Simulation summary

r²SCAN with spin-orbit coupling predicts that the Na-Pb-Sn compound Na$_{2}$PbSn (R3m) has a band gap calculated with r2SCAN including spin-orbit coupling of 0.00 eV and a topologically nontrivial band gap (r2SCAN) of 0.00 eV. r²SCAN+rVV10 predicts that IrSBr (Pmmn) has a conduction-band effective mass of 0.22 m0. PBEsol gives MAX-phase niobium germanium carbide a ρ(300 K) of 19 micro-ohm cm. r²SCAN predicts that Rb2Po2O5 (P21/c) has a magnetic moment of 0.0 μB per atom. r²SCAN gives RaCaPb2F8 (I-4m2) a computed smallest direct gap of 5.16 eV. r²SCAN gives Mg$_{8}$SiTe (P4mm) a volume of 22 A^3/atom. r²SCAN gives barium calcium carbonate (P2$_{1}$/m) a volume of 13 A^3/atom. Experiment gives BaCa(CO3)2 (P21/m) a volume of 13.32 Å³/atom (diffraction). G0W0 with spin-orbit coupling predicts that platinum(IV) fluoride (Fdd2) has a computed band gap of 4.1 eV.